Calculated properties

Fe₄Ni₃(221) surface in P1̄; RPBE; energy of oxygen adsorption with the revised Perdew–Burke–Ernzerhof (RPBE) functional -0.606 eV
Hf2TiN in Immm, (103) surface; r2SCAN; surface energy γ 1.9 J m⁻²
praseodymium stannate pyrochlore, atoms: as cut; G0W0 from r2SCAN (remark: 4f levels left out); calculated electronic energy gap Eg in the G0W0 approximation 4.99 eV
Co₃Fe₄(PO₄)₆ in P1̄; r2SCAN+U; site magnetic moment (max.) 3.97 μB; μ0M 0.00 T; energetic preference for ferromagnetism over the lowest-lying alternative ordering -15 meV per magnetic atom
ScFeB₄ in Pbam, pH: 7; a Pourbaix diagram (r2SCAN, with tabulated energies of ions and oxides); energy above the Pourbaix hull at pH = 7 and E = 1.23 V 6.05 eV/atom; fraction of atoms, not counting oxygen and hydrogen, that pass into solution or the gas phase at pH 7 and a potential of 1.23 V 67 %; volume ratio of oxygen-containing solid products to the parent phase at pH 7 and 1.23 V 1.1
ZnSbI in Cmcm; rev-vdW-DF2; formation energy from the elements -0.3 eV/atom
Y₄Ti₃SnO₁₄ in R3̄m; r2SCAN+U; magnetic moment 0.0 μB per atom
ZnIn₂GeN₄ in Pc; r2SCAN+rVV10; formation energy from the elements -0.3 eV/atom
AlSb₃O₆(010) surface in Cmc2₁; r2SCAN; surface energy γ 0.1 J m⁻²
Cu₂SiTe₂Se(101) surface in Imm2; r2SCAN+rVV10; surface energy γ 0.5 J m⁻²
Sc3OsC4 in Immm; r2SCAN; crystal elongation from the Wulff construction 1.06; degree of flatness of the equilibrium particle shape 1.21; largest {hkl} Wulff area fraction 76 %; surface energy weighted by Wulff facet area fractions 1.791 J m⁻²; formation energy at a particle size of 5 nm -0.378 eV/atom; sphericity Ψ of the equilibrium particle shape 0.89
Zr₃AlN in Cmcm; r2SCAN; surface energy of the easiest face's energetically favored termination at the upper limit of the N chemical potential 1.81 J m⁻²; electron work function for the energetically most favorable surface orientation and termination in the nitrogen-rich limit 3.73 eV